DFT results

Compound & Space group & System & Theory & Remark & Result & measured \\
\hline
NaNbO3 & R3m & - & LDA & - & calculated minimum direct band gap 3.212 eV & NaNbO3 (Pbcm): smallest direct gap 4.45 eV (295 K, spectroscopic ellipsometry) \\
Ga4PAs3 & Cm & - & LAK & - & average electron effective mass 0.09 m0 & GaP0.25As0.75 (alloy, F-43m): electron mass 0.15 m_e (5.7e+18 carriers per cm³, 300 K, n-type, reflectivity and Faraday rotation) \\
Hf3GeO8 & No. 123 & - & PBEsol0 & doubtful: the step to a band edge, which was taken from another method's bands, may not hold here & calculated minimum direct band gap 1.917 eV & - \\
BaBiO2Br & No. 107 & +2% uniaxial strain along [110], other dimensions held & GGA-PBEsol & - & calculated band gap 1.69 eV & - \\
LuGe2 & No. 65 & +1% biaxial strain in the (100) plane & r²SCAN & - & lattice parameter a 3.854 Å; unit cell dimension b 15.90 Å; lattice parameter c 3.983 Å; calculated density 8.716 g/cm3; average distance from each atom to its closest neighbor 2.737 Å; shortest Ge nearest-neighbour distance 2.515 Å & - \\
MnZnSb2O7 & No. 5 & -1.6% uniaxial strain along [010] & r²SCAN & - & mean atomic volume 14.1 A^3/atom & - \\
TiNbCN & No. 160 & - & GGA-PBEsol & - & density of states N(E) averaged over approximately EF ± 0.2 eV 0.337 states/eV per atom; average Fermi velocity 6.407 10⁵ m/s; orientationally averaged unscreened plasma frequency 6.529 eV; intraband plasma energy for polarisation parallel to the basal plane 7.101 eV; intraband plasma frequency ωp (E ∥ c) 5.199 eV; orientation-averaged ρλ product 8.368 10⁻¹⁶ Ω m² & - \\
beryllium fluoride & No. 72 & - & PBE+D3(BJ) & - & calculated density 2.264 g/cm3; average distance from each atom to its closest neighbor 1.590 Å; lattice parameter a 4.416 Å; unit cell dimension b 7.048 Å; lattice parameter c 4.432 Å; mean distance between the fluorine site and the 2 closest atoms 1.590 Å & BeF2 (amorphous, glass): density 1.982 g/cm³ \\
Mg3SnO4 & Cmmm & on the lattice of Mg3ZnO4 & PBE+D3(BJ) & without LO-TO splitting & highest phonon wavenumber at q = 0 (without LO–TO splitting) 699 1/cm & - \\
δ-tungsten mononitride & No. 187 & +3% biaxial strain in the (0001) plane & LDA & - & mean atomic volume 10.3 A^3/atom & unstrained WN (P-6m2): volume 10.23 Å³/atom (diffraction) \\
yttria & No. 12 & on the lattice of La2O3 & GGA-PBEsol & - & average distance from each atom to its closest neighbor 2.395 Å; mean distance between the yttrium site and the 7 closest atoms 2.506 Å & - \\
Ge5SiN8 & F-43m & -3% biaxial strain in the (001) plane, other dimensions held & GGA-PBEsol & - & average distance from each atom to its closest neighbor 1.841 Å; shortest N nearest-neighbour distance 1.774 Å; longest N–neighbour distance in the first coordination sphere 1.999 Å & - \\
PbSe & - & sheet, +1.2% biaxial strain in its plane & optB88-vdW & - & average electron effective mass 0.13 m0 & - \\
Sc3InO6 & No. 7 & - & GGA-PBEsol & - & formation energy -3.10 eV atom⁻¹ & - \\
In3GaN4 & No. 215 & - & PBE+D3 & - & mean atomic volume 14.9 A^3/atom & - \\
Sc2GaN3 & C2/m & on the lattice of Sc2AlN3 & LDA & - & calculated band gap 0.38 eV & - \\
LaCu2AlO4 & No. 12 & at 2.5 GPa & GGA-PBEsol & - & lattice parameter a 11.30 Å; unit cell dimension b 3.240 Å; lattice parameter c 5.907 Å; calculated density 5.537 g/cm3; average distance from each atom to its closest neighbor 1.884 Å; shortest Al nearest-neighbour distance 1.857 Å & - \\
Fe4GeSi3 & No. 146 & - & PET-OMat-S (machine-learned potential) & - & mean atomic volume 11.4 A^3/atom & - \\
alpha-titanium & - & +0.5% biaxial strain in the (0001) plane & MACE-MPA-0 (machine-learned potential) & - & strain-induced change in total energy 0.687 meV atom⁻¹; average in-plane stress (tensile positive) 1.270 GPa & - \\
Bi2CoNiO6 & No. 15 & - & PBE+U & - & formation energy -1.39 eV atom⁻¹ & - \\
tin monoselenide & - & sheet, on the lattice of GeSe & GGA-PBEsol & - & electron affinity 3.21 eV & - \\
θ-tantalum mononitride & No. 187 & +3.6% uniaxial strain along [0001], other dimensions held & GGA-PBE & without LO-TO splitting & highest phonon wavenumber at q = 0 (without LO–TO splitting) 471 1/cm & - \\
SnZnTe2 & No. 160 & - & GLLB-SC & - & calculated band gap 0.71 eV & - \\
MnPtFe6 & No. 123 & - & MACE-MPA-0 (machine-learned potential) & - & softest optical mode frequency at q = 0 (negative if unstable) 103.2 1/cm & - \\
PbHfCSn & No. 160 & - & r2SCAN+rVV10 & - & calculated density 9.276 g/cm3; average distance from each atom to its closest neighbor 2.343 Å; lattice parameter a 3.472 Å; lattice parameter c 53.15 Å; average first-shell bond length around the Hf site 2.088 Å & - \\
LiC & No. 71 & - & SCAN & doubtful & softest optical mode frequency at q = 0 (negative if unstable) 318.2 1/cm & - \\
Pb3Ti2SnO9 & Pm & - & LAK & - & calculated band gap 2.66 eV & - \\
nickel chromate & No. 62 & - & SevenNet-0 (machine-learned potential) & - & Voigt–Reuss–Hill shear modulus 18.33 GPa; modulus of elasticity (Hill average) 41.67 GPa; ν (Hill average) 0.137; longitudinal wave speed cL in a polycrystal 3.387 km/s; polycrystalline shear wave velocity 2.197 km/s; Debye temperature derived from elastic moduli 307.2 K & - \\
guyanaite (HCrO2) & No. 31 & - & LDA & not the ground state & magnetic moment per atom 0.75 μ_B/atom & - \\
SnGeSe2 & No. 26 & -0.75% biaxial strain in the (001) plane & HSE06@PBE & - & calculated minimum direct band gap 1.377 eV & - \\
Ag2PbSnS4 & No. 12 & +0.8% uniaxial strain along [100] & PET-MAD-S 1.6 (machine-learned potential) & - & strain-induced change in total energy 0.197 meV atom⁻¹; uniaxial stress (tension positive) 0.378 GPa & - \\
In4P3As & No. 8 & +1.5% biaxial strain in the (001) plane & GGA-PBEsol & - & strain-induced change in total energy 3.728 meV atom⁻¹; average in-plane stress (tensile positive) 1.515 GPa & - \\